DFT results

formula, space group, system, functional, remark, result, experiment
ordered ZrSe₀.₇₅S₀.₂₅, Pm3̄m, -, GGA-PBE, -, bulk modulus 114 GPa, -
SrCaRu₂O₆, Fm3̄m, -, PBEsol+U, -, computed band gap 0.00 eV, -
TaNb₅N₆, Pmm2, uniaxially strained by +1% along [100], GGA-PBE, -, "energy relative to the unstrained cell 1.309 meV/atom; uniaxial stress, positive in tension 4.561 GPa", -
La2WO6, I-42m, -2% biaxial strain in the (001) plane, GGA-PBEsol, -, volume 16.0 Å³/atom, "unstrained La2WO6 (Pmn21): volume 15.04 Å³/atom (298 K, diffraction)"
SnO₂, C2/c, -, r²SCAN, -, density 5.152 g/cm³; mean distance to the nearest neighbour 1.966 Å; lattice constant a 9.811 Å; lattice constant b 5.531 Å; lattice constant c 7.319 Å; β of the conventional cell 102.0 °, "SnO2 (cassiterite, P42/mnm): density 6.99 g/cm³ (gem-quality mineral)"
Mg₂ZnO₃, I4/mmm, +1.5% biaxial (001) strain at constant perpendicular cell length, GLLB-SC, -, computed smallest direct gap 5.145 eV, -
ZrNbGe₂Si₂, C2, -, optB88-vdW, -, density of states within about 0.2 eV of the Fermi level 0.301 states/eV per atom, -
HgSnNAs, R3m, -, PET-OMAD-S (machine-learned potential), without LO-TO splitting, highest zone-center phonon 378 cm-1, -
Ni2GeSi, P21, "-2.4% biaxial strain in the (001) plane, other dimensions held", GGA-PBEsol, -, mean distance to the nearest neighbour 2.331 Å; shortest distance from Ni to its first shell of neighbours 2.308 Å; longest distance from Ni to its first shell of neighbours 2.867 Å, -
HfZrSi2O8, I-4m2, -, HSE06, -, computed smallest direct gap 7.038 eV, -
ZrSnGeSi₃N₈, R3m, uniaxially strained by +2.4% along [0001], r²SCAN, -, electron effective mass 0.19 m_e, -
Ag₂Cd, P6₃/mmc, -, GGA-PBEsol, -, density of states within about 0.4 eV of the Fermi level 0.321 states/eV per atom, -
Ga₂AlP₂As, P3m1, pressure: 2 GPa, GGA-PBEsol, -, volume 20.5 Å³/atom, -
ZrSnS₄, -, 2D form, HSE06, -, electron affinity 6.07 eV, -
Bi₂AsPO₈, C2, -, GGA-PBE, -, mean distance from the Bi site to its 4 nearest neighbours 2.352 Å, -
GaB₂N₃, Imm2, biaxially strained by +1.6% in the (001) plane, GW (G₀W₀@PBEsol), -, computed smallest direct gap 4.511 eV, -
AgCuAl₂Se₄, I4̄, -, GGA-PBEsol, -, elastic Debye temperature 255.7 K, -
NbSi₃CGe₃, R3m, -, GFN1-xTB (tight binding), -, elastic constant C33 142.1 GPa; elastic constant C44 26.27 GPa; Poisson's ratio (Hill average) 0.344; longitudinal speed of sound in a polycrystal 3.775 km/s; transverse speed of sound in a polycrystal 1.840 km/s; elastic Debye temperature 231.4 K, -
ordered Si₀.₅Ge₀.₅O₂, Cmmm, "uniaxial strain ∥ [001]: +3%, transverse dimensions constant", GGA-PBE, -, lowest optical phonon at the zone centre (negative if imaginary) 198.8 cm⁻¹; mean electronic relative permittivity 4.116, -
matlockite PbFCl, -, uniaxially strained by -1.5% along [001], GGA-PBEsol, -, computed smallest direct gap 3.366 eV, "unstrained PbFCl (P4/nmm): optical gap 4.59 eV (single crystal, transmission edge)"
Ba₃BPO₇, P6₃mc, -, r²SCAN, -, lattice constant a 5.521 Å; lattice constant c 14.70 Å; density 4.843 g/cm³; mean distance to the nearest neighbour 1.775 Å; shortest distance from O to its first shell of neighbours 1.392 Å; longest distance from O to its first shell of neighbours 1.540 Å, "a = 5.49, c = 14.755 Å, density 4.883 g/cm³ (hexagonal, calculated from X-ray cell)"
ordered Cd₀.₅Hg₀.₅Te, Pmc2₁, -, AM05, -, formation energy -0.27 eV/atom, -
GaS, -, "2D form, fixed GaSe cell", GGA-PBEsol, -, computed band gap 1.54 eV, -
SnTeSe, -, "2D form, fixed WTeSe cell", HSE06, -, computed band gap 0.00 eV, -